Computed values

DFT-PBEsol predicts that Co3PdSi4 [No. 146] has a calculated VBM–CBM gap of 0.0 eV.
hybrid DFT (HSE06) gives InAlGa2AsSb3 [No. 6] a calculated VBM–CBM gap of 0.2 eV.
r²SCAN+SOC gives Ga4N2PAs [No. 160] (lattice parameters set to Al4N2PAs values) a calculated VBM–CBM gap of 0.0 eV.
DFT (r2SCAN) predicts that CSi2Ge2 [No. 8] has a calculated VBM–CBM gap of 0.0 eV.
hybrid DFT (HSE06) predicts that YCs2BiSeS3 [Pm] has a calculated VBM–CBM gap of 2.5 eV.
RS-DDH predicts that Rb2AuInBr4 [No. 10] has a calculated VBM–CBM gap of 4.4 eV.
hybrid DFT (HSE06) gives BaMgPd2In2 [No. 164] a calculated VBM–CBM gap of 0.0 eV.
DD-r²SCANH gives Al2O3 [Cmc21] (+3% biaxial strain in the (001) plane, other dimensions held) a calculated VBM–CBM gap of 8.1 eV. In the lab, unstrained Al2O3 (phase not stated) shows a band gap of 8.8 eV.
DFT (LDA) predicts that ScInN2 [No. 99] has a calculated VBM–CBM gap of 0.3 eV.
hybrid DFT (HSE06) gives Cd3ZnSeTe3 [No. 25] a calculated VBM–CBM gap of 1.5 eV.
hybrid DFT (HSE06) predicts that BaCa3Zn4Ge4 [No. 12] (uniaxial strain ∥ [001]: -0.8%) has a calculated VBM–CBM gap of 0.0 eV.
mBJ predicts that NiAs-type MgSe has a calculated VBM–CBM gap of 3.4 eV. When MgSe (zinc blende, F-43m) is measured, the band gap is 4.05 eV (300 K).
DFT (r2SCAN) predicts that Sr2Li2CoO2S2 [No. 139] (uniaxial strain ∥ [001]: -0.75%) has a calculated VBM–CBM gap of 0.0 eV.
hybrid DFT (HSE06) gives ZnSnTeO6 [No. 149] (lattice parameters set to CdSnTeO6 values) a calculated VBM–CBM gap of 2.8 eV.
hybrid DFT (HSE06) gives BaCaZnSb2 [No. 36] a calculated VBM–CBM gap of 0.6 eV.
DFT-PBEsol predicts that Ta3W2Ti [No. 35] has a calculated VBM–CBM gap of 0.0 eV.
DD-RSH-CAM+SOC predicts that Zn3TaVO8 [No. 36] has a calculated VBM–CBM gap of 6.6 eV.
DFT (r2SCAN) predicts that chalcopyrite ZnGeP2 [No. 122] (under biaxial strain of -1.5% in the (001) plane) has a calculated VBM–CBM gap of 1.4 eV. Measurements on unstrained ZnGeP2 (chalcopyrite, I-42d) find a band gap of 2.2 eV (298 K).
HSEsol predicts that HfTiSe4 [No. 10] (under biaxial strain of +1% in the (100) plane) has a calculated VBM–CBM gap of 0.5 eV.
hybrid DFT (HSE06) predicts that GaAl4P4Bi [No. 160] has a calculated VBM–CBM gap of 0.0 eV.
GLLB-SC predicts that CdZnSe2 [R3m] (-2% biaxial strain in the (0001) plane) has a calculated VBM–CBM gap of 1.4 eV. Measurements on unstrained CdZnSe2 (alloy, F-43m) find a band gap of 2.1 eV (experimental value quoted from Adachi's 2009 compilation).
r²SCAN+rVV10 gives MgCd2O3 [P-3m1] a calculated VBM–CBM gap of 1.2 eV.
hybrid DFT (HSE06) predicts that SrAsH [No. 11] (under biaxial strain of +1.6% in the (010) plane) has a calculated VBM–CBM gap of 1.2 eV.
PBEsol+SOC predicts that RuPdSi2 [No. 225] has a calculated VBM–CBM gap of 0.0 eV.